Simulation summary

## ZnGeN2 [No. 156]
revPBE+D3(BJ) results
GH: 63.60 GPa
Young's modulus (Voigt–Reuss–Hill average): 165.8 GPa
C11: 236.9 GPa
C12: 109.5 GPa
C13: 67.96 GPa
C33: 300.6 GPa

## alpha-quartz-type CO2
PBEsol results
GH: 160.4 GPa
Young's modulus (Voigt–Reuss–Hill average): 378.2 GPa
ΔE (vs. P6422 phase): -157.2 meV/atom
Voigt-Reuss-Hill Poisson ratio ν_VRH: 0.179
longitudinal sound velocity vl (polycrystalline): 10.98 km/s
expt.: CO2 (Pa-3): Poisson's ratio 0.26 (80 K), longitudinal speed of sound 2.9 km/s (80 K, sound velocity measurement by Yamashita and Kato); CO2 (solid, Pa-3): Young's modulus 13.12 GPa (80 K)